First-principles data

Be12Cr (I4/mmm), same cell size and shape as Be12Ta
functional: GGA-PBEsol
calculated band gap: 0.00 eV
experiment: unstrained Be12Cr (I4/mmm): band gap = 0 eV (a metal, no gap)

ordered AlP0.5As0.5 (P-4m2), same cell size and shape as Ga2PAs
functional: GFN1-xTB (tight binding)
C44: 36.43 GPa
Poisson's ratio (Hill): 0.232
isotropic aggregate VP: 5.450 km s⁻¹
polycrystalline shear wave velocity: 3.219 km s⁻¹
elastic Debye temperature θD: 372.4 K

AsVSe2Te2 (P2/m), same cell size and shape as SbVSe2Te2
functional: LDA
density of states within about 0.4 eV of the Fermi energy: 0.534 states/eV per atom
maximum local spin moment: 0.990 Bohr magnetons

HfSnS4, nanosheet
functional: HSE
calculated band gap: 1.23 eV

PtOSe (P3m1), same cell size and shape as PtOTe
functional: rev-vdW-DF2
⟨dNN⟩: 2.347 Å
⟨dNN⟩ (Se site, 6-fold coordination): 2.722 Å

SrCu2B2O6 (I4/mcm), +3% biaxial strain in the (100) plane, other dimensions held
functional: RPBE+U
remark: not the ground state; doubtful
net spin moment: 0.18 Bohr magnetons per atom

CuPbO2 (P4mm)
functional: GGA-PBE
remark: doubtful
density of states within about 0.2 eV of the Fermi energy: 0.252 states/eV per atom

β-bismuth tantalate, P = 5 GPa
functional: HSE06@PBE
calculated band gap: 4.25 eV
experiment: BiTaO4 (P-1) at ambient pressure: band gap = 2.77 eV (powder, UV-visible diffuse reflectance)

NbMo (R-3m)
functional: PET-OMat-S (machine-learned potential)
remark: without LO-TO splitting
highest-frequency Γ mode without LO–TO splitting: 206 cm⁻¹

Pb2SeTe (P4mm), +0.5% uniaxial strain along [001]
functional: LDA
cell volume per atom: 30.1 Å³ per atom

Zn6Te5S (P31m)
functional: GGA-PBEsol
hole effective mass (harmonic mean over directions): 0.238 m₀

PtNiSTe (R3m)
functional: vdW-DF-cx
remark: doubtful: it includes the strain energy of another functional's geometry
ΔEf: -0.09 eV per atom

cubic Laves phase erbium dialuminide
functional: MACE-MPA-0 (machine-learned potential)
ΔEf: -0.51 eV per atom

ordered Ga0.5Al0.5P0.5As0.5 (Pmm2), biaxially strained by +1% in the (001) plane
functional: PBEsol+D3(BJ)
calculated minimum direct band gap: 1.310 eV

BaPbZr2O6 (Amm2)
functional: AM05
remark: doubtful: it includes the strain energy of another functional's geometry
ΔEf: -2.98 eV per atom

Zn2SSe (R-3m)
functional: GGA-PBE
ΔEf: -0.44 eV per atom